Calculated properties

sapphire (Al2O3) / PBE+D3 / formation enthalpy -3.07 eV/atom [expt.: formation enthalpy -1675.7 kJ/mol (rhombohedral, 298 K)]
Tb4GaSbS9 (Aea2) / B3LYP / volume per atom 23.5 Å3/atom [expt.: volume 21.94 Å³/atom (293 K, diffraction)]
c-Zr3N4 (I-43d), on the r2SCAN structure / G₀W₀@r2SCAN / computed direct gap E_g^dir 1.48 eV [expt.: band gap 1.6 eV (cubic (c-Zr3N4))]
monoclinic ZnAs2 / DFT-PBEsol / volume per atom 23.0 Å3/atom [expt.: volume 23.29 Å³/atom (diffraction)]